Computed values

cubic perovskite BaMoO3 (Pm-3m), -1% uniaxial strain along [001] | PET-OMat-S (machine-learned potential) (remark: without LO-TO splitting) | highest-frequency Γ mode without LO–TO splitting 494 cm-1
CaMgIn (No. 129), P = 1 GPa | PET-OMat-S (machine-learned potential) (remark: without LO-TO splitting) | highest-frequency Γ mode without LO–TO splitting 233 cm-1
zinc-blende CoN, P = 6 GPa | AM05 (remark: without LO-TO splitting) | highest-frequency Γ mode without LO–TO splitting 668 cm-1
B2 RuAl (Pm-3m) | rev-vdW-DF2 (remark: without LO-TO splitting) | highest-frequency Γ mode without LO–TO splitting 307 cm-1
CsCa4As3 (No. 123) | DFT (PBEsol) (remark: without LO-TO splitting) | highest-frequency Γ mode without LO–TO splitting 241 cm-1
ordered AlAs0.5Sb0.5 (No. 160) | DFT (PBEsol) (remark: without LO-TO splitting) | highest-frequency Γ mode without LO–TO splitting 362 cm-1
TiNb2Al9 (Fmmm), at 5 GPa | PET-OMat-S (machine-learned potential) (remark: without LO-TO splitting) | highest-frequency Γ mode without LO–TO splitting 399 cm-1
Y2ZnNi3 (No. 166) | DFT (r2SCAN) (remark: without LO-TO splitting) | highest-frequency Γ mode without LO–TO splitting 248 cm-1
MgGa2SnO6 (No. 164) | r²SCAN+D3(BJ) (remark: without LO-TO splitting) | highest-frequency Γ mode without LO–TO splitting 829 cm-1
TiCuAl4 (No. 139) | PET-MAD-S 1.6 (machine-learned potential) (remark: without LO-TO splitting) | highest-frequency Γ mode without LO–TO splitting 382 cm-1
white tin (Sn), +1% isotropic strain within the (110) plane | DFT (PBEsol) (remark: without LO-TO splitting) | highest-frequency Γ mode without LO–TO splitting 130 cm-1 [experiment: Sn (β-Sn, I41/amd): highest zone-centre phonon 126.6 cm⁻¹ (Γ5 mode, zero-pressure value of fit to pressure data, Raman spectroscopy)]
MgSO4 (No. 63) | PET-OMAD-S (machine-learned potential) (remark: without LO-TO splitting) | highest-frequency Γ mode without LO–TO splitting 1243 cm-1 [experiment: MgSO4 (Pnma): highest zone-centre phonon 1256 cm⁻¹ (powder, Raman spectroscopy)]
TiGeO4 (No. 14) | DFT (PBEsol) (remark: without LO-TO splitting) | highest-frequency Γ mode without LO–TO splitting 795 cm-1
K6Zn3O (No. 12) | DFT (PBEsol) (remark: without LO-TO splitting) | highest-frequency Γ mode without LO–TO splitting 276 cm-1
In2Al2N3Sb (Pm) | DFT (PBEsol) (remark: without LO-TO splitting) | highest-frequency Γ mode without LO–TO splitting 702 cm-1
ordered GaTe0.5S0.5 (No. 186), P = 1 GPa | HSE06+D3 (remark: without LO-TO splitting) | highest-frequency Γ mode without LO–TO splitting 322 cm-1
InAl6P6As (No. 160), keeping the GaAl6P6As lattice | hybrid DFT (HSE06) (remark: without LO-TO splitting) | highest-frequency Γ mode without LO–TO splitting 503 cm-1
CaCdCu4O6 (No. 25), -3% isotropic strain within the (100) plane | DFT (r2SCAN) (remark: without LO-TO splitting) | highest-frequency Γ mode without LO–TO splitting 620 cm-1
Pt8Ag (No. 139), keeping the Pt8Cu lattice | EAM (force field) (remark: without LO-TO splitting) | highest-frequency Γ mode without LO–TO splitting 188 cm-1
Ga2Al4P3As3 (No. 156) | DFT (r2SCAN) (remark: without LO-TO splitting) | highest-frequency Γ mode without LO–TO splitting 462 cm-1
SrCa2F6 (P-31m), +1.6% biaxial strain in the (0001) plane | DFT (r2SCAN) (remark: without LO-TO splitting) | highest-frequency Γ mode without LO–TO splitting 388 cm-1
2H-WTe2 (No. 194), -1.6% [0001] uniaxial strain | vdW-DF-cx (remark: without LO-TO splitting) | highest-frequency Γ mode without LO–TO splitting 247 cm-1
Mn3AuN (No. 221) | MACE-MPA-0 (machine-learned potential) (remark: not the ground state; without LO-TO splitting) | highest-frequency Γ mode without LO–TO splitting 553 cm-1
Ba2GeO4 (No. 70), keeping the Ba2SiO4 lattice | DFT (PBEsol) (remark: without LO-TO splitting) | highest-frequency Γ mode without LO–TO splitting 734 cm-1
VWSe3Te (No. 156), keeping the TaWSe3Te lattice | rVV10 (remark: without LO-TO splitting) | highest-frequency Γ mode without LO–TO splitting 308 cm-1
SrGeF6 (Fm-3m) | DFT (r2SCAN) (remark: without LO-TO splitting) | highest-frequency Γ mode without LO–TO splitting 661 cm-1
LaOBr (P4/nmm) | MACE-MPA-0 (machine-learned potential) (remark: without LO-TO splitting) | highest-frequency Γ mode without LO–TO splitting 420 cm-1
Lu3Sb2S (No. 164) | MACE-MPA-0 (machine-learned potential) (remark: without LO-TO splitting) | highest-frequency Γ mode without LO–TO splitting 211 cm-1
YCuSnS3 (No. 11) | SevenNet-l3i5 (machine-learned potential) (remark: without LO-TO splitting) | highest-frequency Γ mode without LO–TO splitting 285 cm-1
Na3Sc2AlSb3H3 (No. 146) | hybrid DFT (HSE06) (remark: without LO-TO splitting) | highest-frequency Γ mode without LO–TO splitting 1497 cm-1
Fr2MoOI5 (No. 107) | DFT (r2SCAN) (remark: not the ground state; without LO-TO splitting) | highest-frequency Γ mode without LO–TO splitting 985 cm-1
Rb2VCl3F (No. 71), +0.8% [001] uniaxial strain | DFT (r2SCAN) (remark: not the ground state; without LO-TO splitting) | highest-frequency Γ mode without LO–TO splitting 363 cm-1